Computed values

- NbS [P3m1, no. 156]: MS1 density of states within about 0.4 eV of the Fermi energy 0.589 states/eV per atom
- CrRu3 [Imm2, no. 44], neutral Ru on the Cr site, 36 atoms per supercell: DFT (PBEsol) density of states within about 0.4 eV of the Fermi energy 0.939 states/eV per atom
- MoAl2 [Cmcm, no. 63], neutral Al on the Mo site, 36 atoms per supercell: SCAN+rVV10 density of states within about 0.4 eV of the Fermi energy 0.209 states/eV per atom
- Ta4V4Ga3Ge [P2/m, no. 10]: DFT (r2SCAN) density of states within about 0.4 eV of the Fermi energy 0.662 states/eV per atom, modulus of rigidity (Hill average) 114.7 GPa, polycrystalline Young's modulus (Hill) 288.0 GPa, mixing energy relative to TaVGa and TaVGe in the Imma structure -12.15 meV/atom, Poisson's ratio (Voigt–Reuss–Hill average) 0.256, polycrystalline P-wave velocity 5.609 km s⁻¹
- Mg4In2N [I41/amd, no. 141], neutral Mg monovacancy (11-fold site), 28 atoms per supercell: v2-sregTM density of states within about 0.4 eV of the Fermi energy 0.264 states/eV per atom
- LuMn6Sn6 [P6/mmm, no. 191]: DFT (r2SCAN) density of states within about 0.4 eV of the Fermi energy 0.655 states/eV per atom, spin polarization near E_F -43.42 %, maximum local spin moment 3.767 μB; vs experiment: ordered moment = 2.14 μB (for Mn, 2 K, neutron diffraction)
- Hf4Zr4C7N [Cm, no. 8]: hybrid DFT (HSE06) density of states within about 0.4 eV of the Fermi energy 0.122 states/eV per atom
- Hf6RuIn2 [P-62m], Ga substituting for In, 1 in 6: DFT (r2SCAN) density of states within about 0.4 eV of the Fermi energy 0.942 states/eV per atom
- Sc2Ni3Si [P63/mmc, no. 194]: HSE12 density of states within about 0.4 eV of the Fermi energy 0.342 states/eV per atom
- MgIn2Bi [P4/mmm, no. 123], neutral Bi monovacancy, 32 atoms per supercell: DFT (PBEsol) density of states within about 0.4 eV of the Fermi energy 0.481 states/eV per atom
- TaNb2Ge6 [C222, no. 21], Ta-site Hf, 1/4 substitution: hybrid DFT (HSE06) density of states within about 0.4 eV of the Fermi energy 0.272 states/eV per atom
- Ti3Pd5 [P4/mmm, no. 123], Ti-site As (next to 10 Pd and 4 Ti), 1/12 substitution: DFT (PBEsol) density of states within about 0.4 eV of the Fermi energy 0.828 states/eV per atom
- CoNi6Cu [P4/mmm, no. 123], Ni-site Zn (next to 4 Co and 8 Ni), 1/24 substitution: N12 density of states within about 0.4 eV of the Fermi energy 1.309 states/eV per atom, spin polarization near E_F -55.39 %, total magnetization of the cell 16.96 μB, maximum local spin moment 1.571 μB
- Ti3TaRu2 [P4/mmm]: DFT (r2SCAN) density of states within about 0.4 eV of the Fermi energy 0.617 states/eV per atom
- CaNiAl [Pbcm, no. 57]: hybrid DFT (HSE06) density of states within about 0.4 eV of the Fermi energy 0.380 states/eV per atom
- Mg2Pt5Au [Pbam, no. 55], neutral Au monovacancy, 32 atoms per supercell: DFT (PBEsol) density of states within about 0.4 eV of the Fermi energy 0.747 states/eV per atom
- TiSn2TaSe8 [C2/m, no. 12]: r2SCAN+SOC density of states within about 0.4 eV of the Fermi energy 0.317 states/eV per atom
- TaMoCo4Pt2 [Amm2, no. 38]: DFT (PBEsol) density of states within about 0.4 eV of the Fermi energy 0.862 states/eV per atom, spin polarization near E_F -7.74 %, maximum local spin moment 0.390 μB
- HfIrCu4 [F-43m, no. 216]: DFT (LDA) density of states within about 0.4 eV of the Fermi energy 0.609 states/eV per atom
- Co2ZrSi2 [I4/mmm, no. 139]: N12 density of states within about 0.4 eV of the Fermi energy 0.592 states/eV per atom
- HfTaB4 [P6/mmm, no. 191], Hf-site Sc, 1/4 substitution: hybrid DFT (HSE06) density of states within about 0.4 eV of the Fermi energy 0.178 states/eV per atom
- MnAu2Al [P63/mmc, no. 194], neutral Al on the Mn site, 32 atoms per supercell: DFT (r2SCAN) density of states within about 0.4 eV of the Fermi energy 0.257 states/eV per atom, spin polarization near E_F -4.93 %, total magnetization of the cell 31.52 μB, maximum local spin moment 4.443 μB
- TaMnIrRh [I-4m2], neutral Ir-on-Ta antisite, 32-atom cell: DFT (r2SCAN) density of states within about 0.4 eV of the Fermi energy 0.631 states/eV per atom, spin polarization near E_F -14.01 %, total magnetization of the cell 0.763 μB, maximum local spin moment 3.661 μB
- Sc4SbBi3 [P2/c, no. 13], Sc-site Pb (next to 5 Bi and 1 Sb), doped with 6.25% lead: hybrid DFT (HSE06) density of states within about 0.4 eV of the Fermi energy 0.136 states/eV per atom
- WIr2Al8 [Immm]: TM density of states within about 0.4 eV of the Fermi energy 0.265 states/eV per atom
- SrCoRuGe2 [I-4m2, no. 119], neutral native Ru interstitial, 25 atoms per supercell: DFT (r2SCAN) density of states within about 0.4 eV of the Fermi energy 0.566 states/eV per atom
- ScZrFeSiGe [Cm, no. 8]: DFT (r2SCAN) density of states within about 0.4 eV of the Fermi energy 0.632 states/eV per atom, mixing energy relative to ScZrFeGe2 and ScZrFeSi2 in the C2/m structure 0.114 meV/atom
- ordered Sn0.4Si0.1Ge0.5 [Cm, no. 8], neutral Si on the Ge site (site 5 of 5), 30 atoms per supercell: DFT (PBEsol) density of states within about 0.4 eV of the Fermi energy 0.104 states/eV per atom
- L10 CoNi [P4/mmm]: PBEsol+SOC density of states within about 0.4 eV of the Fermi energy 1.188 states/eV per atom, maximum local spin moment 1.639 μB, maximum absolute site-resolved orbital moment m_orb 0.082 μB; vs experiment: CoNi (Fm-3m): ordered moment = 1.8 μB (for Co, neutron diffraction)
- YPtGa4 [P21/m, no. 11], neutral Y on the Ga site (5-fold site), 24 atoms per supercell: DFT (r2SCAN) density of states within about 0.4 eV of the Fermi energy 0.291 states/eV per atom
- TaPdTe2 [P21/c, no. 14]: r2SCAN+D3(BJ) density of states within about 0.4 eV of the Fermi energy 0.381 states/eV per atom
- Mn3Si [P4/mmm, no. 123]: DFT (PBEsol) density of states within about 0.4 eV of the Fermi energy 1.156 states/eV per atom, spin polarization near E_F 51.03 %